Simulation summary

formula, symmetry, system, theory, remark, result, experiment
Cu4BaAs2, R-3m, (0001) surface plane, r2SCAN, "on (0001), next to Ba and Cu", "dissociation barrier of adsorbed H2 (r2SCAN) 0.51 eV; r²SCAN barrier height Eb for dissociative chemisorption of gaseous H2 0.447 eV; EFS(H2 dissociation, adjacent fragments, r²SCAN) -0.38 eV; r2SCAN TS energy for H2 dissociation relative to the gas-phase molecule and clean surface 0.45 eV", -
Bi4SiSe7, P-3m1, -, r2SCAN+D4, -, atomic volume 27.9 Å³/atom, -
InAgCa2Te4, I-42m, (001) surface plane, r2SCAN+rVV10, -, E_surf 0.44 J/m², -
Ag8PtB7C32N32, Cm, -, PBE0, -, atomic volume 19.4 Å³/atom, -
perovskite SrGeO3, -, start: r²SCAN, GW (G₀W₀@r2SCAN), -, calculated band gap 2.74 eV, band gap 2.7 eV (cubic perovskite)
kusachiite (CuBi2O4), -, -, PBEsol, -, crystallographic density Dx 8.77 g/cm^3; signed distance to the hull of all other phases (positive above) -9 meV atom⁻¹, density 8.56 g/cm³
Al15CrSb12As4, R3m, -, r2SCAN+rVV10, -, crystallographic density Dx 4.19 g/cm^3; signed distance to the hull of all other phases (positive above) 69 meV atom⁻¹; cohesive energy 3.56 eV per atom, -
Lu16V15O64P, I-4m2, -, HSE06, -, calculated band-gap energy (incl. SOC) 4.51 eV, -